First-principles data

Task: estimate the HSE06 hybrid DFT result for Ca3GeO (Imma) (+1.5% uniaxial strain along [010]).
Answer: mean atomic volume 21.2 Å3/atom
Experimentally, unstrained Ca3GeO (Pm-3m) has a volume of 21.14 Å³/atom (diffraction).